First-principles data

At the HSE06 hybrid DFT level, monoclinic ordered BaMg0.5Cd0.5ZnSe3 [C2/m] shows a theoretical E_g of 2.87 eV.

According to DFT-LDA, tetragonal CsSnCl3 [I4/mcm] has a B_0 of 30 GPa.

At the r2SCAN meta-GGA level, monoclinic ScBi2S4Br [C2/m] shows an E_form of -1.10 eV atom⁻¹.

According to GGA-PBEsol, orthorhombic AgBF4 [Cmcm] has a Debye characteristic temperature from elastic data of 182.8 K.

At the GGA-PBEsol level, rhombohedral Ba2AgAs [R-3m] shows a volume of 37.9 A^3/atom.

At the HSE06 hybrid DFT level, tetragonal Sc2TiSnN [P4/mmm] (remark: doubtful: a missing or small moment may come from starting with too little spin, or none) shows a density of states N(E) averaged over approximately E_F ± 0.2 eV of 0.721 states/eV per atom.

At the GGA-PBEsol level, tetragonal Cs2MgH4 [I4/mmm] ((100) plane strained biaxially by +2.4%) (remark: without LO-TO splitting) shows a maximum zone-center phonon frequency (no LO-TO splitting) of 998 cm-1.

At the r2SCAN meta-GGA level, tetragonal YZrTi2P2 [I4mm] shows an E_form of -1.24 eV atom⁻¹.

According to HSE06 hybrid DFT, perovskite KZnF3 [Pm-3m] has a theoretical E_g of 6.28 eV.

According to r2SCAN meta-GGA, AgAuSn4 [P4/mmm] has a density of states N(E) averaged over approximately E_F ± 0.2 eV of 0.531 states/eV per atom, an unscreened plasma energy averaged over polarisation directions of 7.548 eV, a bare in-plane plasma frequency ω_p,ab of 7.446 eV, a ħω_p,c of 7.748 eV, a ρ × λ (directional average) of 9.505 10⁻¹⁶ Ω m² and a product of resistivity and electron mean free path in the ab plane of 9.598 10⁻¹⁶ Ω m².

According to DD-RSH-CAM, hexagonal LuCuO2 [P63/mmc] has a theoretical E_g of 4.89 eV.

At the optB88-vdW level, hexagonal ScAlSi [P-62m] (remark: doubtful: it includes the strain energy of another functional's geometry) shows an E_form of -0.55 eV atom⁻¹.

According to r2SCAN+D3(BJ), CsRbNa2S2 [P4mm] has a theoretical E_g of 3.05 eV.

At the GGA-PBEsol level, NbFeP [F-43m] (remark: without LO-TO splitting) shows a maximum zone-center phonon frequency (no LO-TO splitting) of 327 cm-1.

According to GGA-PBEsol, tetragonal VWGe2Si2 [P4mm] has a minimum optical phonon frequency ω_min at the Γ point (imaginary modes negative) of 146.5 cm-1, a 300 K lattice-scattering resistivity in the basal plane of 13.96 micro-ohm cm, a phonon-limited resistivity along the c axis at 300 K of 46.80 micro-ohm cm, an electron-phonon coupling constant λ of 0.178 and an average distance an electron travels between collisions at 300 K of 11.28 nm.

According to rSCAN, cubic VO2 [Fm-3m] (fixed CrO2 cell) has a net magnetic moment μ of 0.33 Bohr magnetons per atom.

According to GGA-PBEsol, orthorhombic K2CdFCl3 [Immm] has an average high-frequency dielectric constant of 2.738 and a n_avg (long-wavelength limit, mean over directions) of 1.655.

At the PBEsol+D3(BJ) level, monoclinic Zn4AsPN6 [Cm] ((010) plane strained biaxially by -1%) shows a theoretical E_g of 2.37 eV.

At the GGA-PBEsol level, zinc-blende CdS (+2% strain applied along the [001] axis) shows an E_strained − E_unstrained of 0.883 meV/atom and a longitudinal stress in uniaxial tension (+) or compression (−) of 0.591 GPa.

According to GGA-PBEsol, ScAsO4 [I41/a] has a B_0 of 174 GPa.

At the r2SCAN+D3(BJ) level, rhombohedral WO2 [R3m] shows a volume of 11.4 A^3/atom. When WO2 (P21/c) is measured, the volume is 11.09 Å³/atom (diffraction).

At the PET-OMat-S (machine-learned potential) level, Sn3S2BrCl [Cm] shows a minimum optical phonon frequency ω_min at the Γ point (imaginary modes negative) of 24.34 cm-1.

At the r2SCAN+SOC level, tetragonal ZrPdIn5 [P4/mmm] shows a density of states N(E) averaged over approximately E_F ± 0.2 eV of 0.403 states/eV per atom.

According to RPA@r2SCAN, rock-salt MgSe [Fm-3m] has an E_form of -1.52 eV atom⁻¹. Measurements on MgSe (Fm-3m) find a formation enthalpy of -1.411 eV/atom (rocksalt, 298 K).

According to PET-MAD-S 1.6 (machine-learned potential), rhombohedral ordered BeMgSe1.5Te0.5 [R3m] has a G_H of 23.04 GPa, a VRH-averaged elastic modulus E of 59.91 GPa, an elastic stiffness constant C11 of 82.80 GPa, an elastic stiffness constant C12 of 29.92 GPa, an elastic stiffness constant C13 of 27.30 GPa and an elastic stiffness constant C33 of 120.0 GPa.

According to OFR2, β-MoB [Cmcm] has a density of states N(E) averaged over approximately E_F ± 0.2 eV of 0.444 states/eV per atom and a ⟨v_F⟩ of 5.850 10⁵ m/s.

At the MACE-MPA-0 (machine-learned potential) level, orthorhombic Ti3Ru [Cmcm] shows a Debye characteristic temperature from elastic data of 350.5 K.

According to rVV10, rhombohedral Ti2GeN [R-3m] has an E_form of -1.10 eV atom⁻¹.

According to revPBE0, defect chalcopyrite CdGa2Te4 has a theoretical E_g of 2.60 eV.

According to SCAN, Ru2Al3 [P-3m1] has a theoretical E_g of 0.00 eV.

At the r2SCAN meta-GGA level, trigonal Hf2Zr2C [P-3m1] shows a density of states N(E) averaged over approximately E_F ± 0.2 eV of 0.628 states/eV per atom.

At the r2SCAN meta-GGA level, cubic Mn2CoGe [F-43m] (+4.5% shear deformation between [110] and [001]) (remark: doubtful: the run may have ended in a false, metastable or unconverged electronic or spin state; without LO-TO splitting) shows a maximum zone-center phonon frequency (no LO-TO splitting) of 285 cm-1.